We ran r2SCAN on GaCoFe [P-3m1] and found that its atomic volume is 12 Å3/atom. We ran r2SCAN on Cr2Tl2O7 [P-1] and found that its atomic volume is 17 Å3/atom. In the lab, it shows a volume of 16.72 Å³/atom (diffraction).